Within HSE06, tetragonal MgNiO₂ (P4/mmm) is found to have a net spin moment of 0.50 Bohr magnetons per atom.

orthorhombic Y₂Co₄SiGe (Amm2) (spins alternating (010) planes) was studied in HSE06, where its DOS within ~0.4 eV of EF equals 0.438 states/eV per atom and its maximum spin magnetic moment on a single atom equals 1.581 μB.

Within LDA, cubic Cr₄AgZnSe₈ (F-43m) is found to have an atomic volume of 19.8 Å³/atom.

trigonal NaLiZnS₂ (P3m1) (+0.75% biaxial strain in the (0001) plane) was studied in WC, where its hole effective mass mh* harmonically averaged over directions equals 0.684 m0.

Within GW (G₀W₀@r2SCAN), monoclinic Ca₃V₂O₈ (C2/m) (-2.25% uniaxial strain along [010], other dimensions held) is found to have a calculated smallest direct gap of 6.030 eV. As measured, unstrained Ca3V2O8 (R3c) has a band gap of 3.55 eV (powder, UV-vis diffuse reflectance).

rhombohedral Ge₂O₃H₂ (R-3) was studied in rev-vdW-DF2, where its atomic volume equals 13.5 Å³/atom.

tetragonal Nb₂Co₂SiGe (P-4m2) was studied in HSE06, where its calculated smallest direct gap equals 1.974 eV.

Within r2SCAN, rhombohedral InGaBi₂ (R3m) (on the lattice of InGaSb2) is found to have a DOS within ~0.4 eV of EF of 0.084 states/eV per atom.

Within non-SCC DFTB+LJ (tight binding), monoclinic C₂₂H₁₈B₂ (P2₁/c) (at 4 GPa) (remark: doubtful) is found to have a hole effective mass mh* harmonically averaged over directions of 8.178 m0.

In2AlN2As (P3m1) (+1% biaxial strain in the (0001) plane) was studied in PET-OMat-S (machine-learned potential), where its atomic volume equals 18.2 Å³/atom.

orthorhombic Ba₄AsI₅ (Immm) was studied in PBEsol, where its me* equals 0.46 m0.

trigonal BeSnZnSe₃ (P3m1) was studied in PBEsol, where its crystal density equals 5.015 g/cm3, its mean nearest-neighbour distance equals 2.427 Å, its unit-cell edge length a equals 3.805 Å, its lattice parameter c equals 11.36 Å and its average nearest-neighbor distance at the 6-coordinate Be site equals 2.988 Å.

tetragonal PbTa₇O₉ (P4/mmm) was studied in HSE06, where its B0 equals 240 GPa.

Within r2SCAN, trigonal La₆Co₂Pd (P-31m) is found to have a B0 of 21 GPa.

tetragonal Ta₇Mo (P4/mmm) was studied in EAM (force field), where its elastic modulus C44 equals 88.44 GPa, its Poisson's ratio from the Hill-averaged bulk and shear moduli equals 0.339, its polycrystalline longitudinal sound velocity equals 4.276 km/s, its isotropic aggregate VS equals 2.111 km/s and its θD from elastic constants equals 271.0 K.

Within PBEsol, Tb3ZrP4 (Cmmm) is found to have a formation enthalpy of -1.60 eV/atom.

Within PBEsol, orthorhombic LaPS (Pnma) (+1.5% uniaxial strain along [100]) (remark: doubtful: the gap is so narrow that the bands may be inverted) is found to have a me* of 0.33 m0.

Within HISS, tetragonal YMnFeGe₂ (I-4m2) (-0.75% biaxial strain in the (001) plane) is found to have a DOS within ~0.2 eV of EF of 0.333 states/eV per atom, a spin polarisation in the vicinity of the Fermi level of -21.16 % and a maximum spin magnetic moment on a single atom of 3.766 μB.

Within WC, tetragonal MnIn₂ (P4/mmm) is found to have a net spin moment of 0.93 Bohr magnetons per atom.

FeCo3 (I4/mmm) was studied in r2SCAN, where its formation enthalpy equals -0.03 eV/atom.

Within RPA@r2SCAN, orthorhombic NbNiSi (Imma) is found to have a formation enthalpy of -0.62 eV/atom.

Within PET-OMat-S (machine-learned potential), LiTi2C (R-3m) is found to have a B0 of 61 GPa.

monoclinic Ba₃CaLa₂N₄ (Pm) was studied in r2SCAN, where its smallest first-neighbour distance of lanthanum equals 2.619 Å and its longest La bond length in the first coordination shell equals 2.763 Å.

La2SiBr2 (P-3m1) was studied in HSE06+D3(BJ), where its formation enthalpy equals -1.73 eV/atom.